CsPbI2Br perovskite (P4/mmm)
functional: revPBE+D3(BJ)
volume per atom: 46.6 A^3/atom
observed: CsPbI2Br (P21/m): volume = 48.16 Å³/atom (295 K, diffraction)

Co3NiC2 (Pm), +2.4% biaxial strain in the (001) plane
functional: RPBE
volume per atom: 9.6 A^3/atom

trigonal SnSi5C6 (P3m1), -3% uniaxial strain along [0001]
functional: GFN1-xTB (tight binding)
volume per atom: 11.4 A^3/atom

rhombohedral HfVO4 (R-3m)
functional: MACE-MPA-0 (machine-learned potential)
volume per atom: 10.1 A^3/atom